- Al2Cu (Immm), (001) surface plane, 12.4 Å film: DFT-PBE (remark: doubtful: it includes the strain energy of another functional's geometry) surface formation energy 0.95 J/m2
- c-BN: PBE+D3(BJ) atomic volume 5.9 Å³ per atom; vs experimental value: volume = 5.91 Å³/atom (diffraction)
- CrCTe (Pmn2_1): AM05 average DOS within approximately ±0.2 eV of the Fermi level 0.362 states/eV per atom, spin polarisation of the electronic states near the Fermi level 58.67 %, largest single-site spin moment (m_max) 2.229 μB
- GaAlP2 (P3m1), neutral Al vacancy defect (site 2 of 3), 36-atom cell: PW91 (remark: doubtful) total magnetization of the cell 0.156 μB, largest single-site spin moment (m_max) 0.028 μB
- Bi2Sb2SeTe5, ultrathin sheet: DFT-PBEsol length of lattice vector a 4.247 Å, lattice constant b 7.358 Å, thickness between the outermost atoms 7.421 Å
- CuO (P42/mmc), (101) surface, 7.6 Å film: DFT (LDA) average DOS within approximately ±0.2 eV of the Fermi level 0.711 states/eV per atom
- SnGeTe2 (C2/m), (11-20) surface plane, 8.6 Å film: DFT-PBEsol ionization potential (IP) 4.43 eV
- Cd4SnSiO8 (F-43m): PBE+D3(BJ) (remark: doubtful: it includes the strain energy of another functional's geometry) ΔH_mix relative to Cd2SnO4 (Fd-3m) and Cd2SiO4 (Fd-3m) 13.89 meV per atom
- YHfZr2 (P3m1), neutral Zr vacancy (site 2 of 6), 48-atom cell: DFT-PBE average outward displacement of the defect's nearest neighbors -0.039 Å, largest displacement of a host atom 0.157 Å
- wurtzite CdTe (P63mc), (11-20) surface, 9.2 Å film: optB88-vdW calculated Eg 1.58 eV; vs experimental value: CdTe (wurtzite, P63mc): band gap = 1.53 eV (nanostructure, micro-photoluminescence)
- Bi2Sb2Se3S3, sheet: MACE-MPA-0 (machine-learned potential) formation enthalpy -0.31 eV atom⁻¹
- InSc3Al2N6 (P3m1): DFT-HSE06 calculated maximum bandgap in the neighbourhood of the Fermi energy 2.755 eV, calculated energy of the lowest unoccupied state relative to the highest occupied state 2.755 eV
- monoclinic KO3Cl, Te atom occupying a Cl lattice site, 1 in 8: DFT (LDA) total magnetization of the cell 1.001 μB, largest single-site spin moment (m_max) 0.203 μB
- AlH3 (R-3c), (11-20) surface, 11.0 Å film: DFT-HSE06 E_vac − E_CBM 4.16 eV
- Hf2Au, (001) slab, about 12 Å thick, with Zr for the outermost Hf: DFT-PBEsol E_vac − EF 4.06 eV
- La2O3 (P-3m1), neutral O vacancy defect (4-fold site), under -1% of biaxial strain in the (0001) plane, 30-atom cell, La-rich: PET-OMat-S (machine-learned potential) E_f 0.71 eV
- Cs3RbBa4I12 (Pm): vdW-DF-C09 CBM effective mass 0.73 m0
- SnGeSb2Te5 (Cm), (010) surface plane, 6.2 Å film: DFT-HSE06 E_vac − E_CBM 3.66 eV
- BaCdPF (P4/nmm): DFT-PBE calculated Eg 1.16 eV
- In3AlO6 (Cm): DFT-PBEsol ρ 6.393 g/cc, mean NN distance 1.992 Å, length of lattice vector a 11.77 Å, lattice constant b 3.196 Å, lattice parameter c 6.662 Å, angle β between the conventional lattice vectors a and c 104.4 °
- B2 IrAl (Pm-3m), Fe substituting for Al, 1 in 16: RPBE (remark: doubtful) average DOS within approximately ±0.4 eV of the Fermi level 0.282 states/eV per atom, spin polarisation of the electronic states near the Fermi level -24.98 %
- monoclinic Ga2Se3, (010) surface plane, 5.8 Å film: HSE06@PBE E_vac − E_CBM 3.84 eV
- IrRu2Fe6Ni3 (Cmmm): SevenNet-l3i5 (machine-learned potential) atomic volume 12.2 Å³ per atom
- HfTiO4 (I4_1/a): DFT-HSE06 (remark: doubtful: it includes the strain energy of another functional's geometry) ΔH_mix relative to HfO2 (P42/nmc) and TiO2 (P42/nmc) -68.71 meV per atom